compound & symmetry & theory & volume [Å³ per atom] & experimental value \\
\hline
GeS2 & Fdd2 & PBEsol & 28 & volume 24.82 Å³/atom (diffraction) \\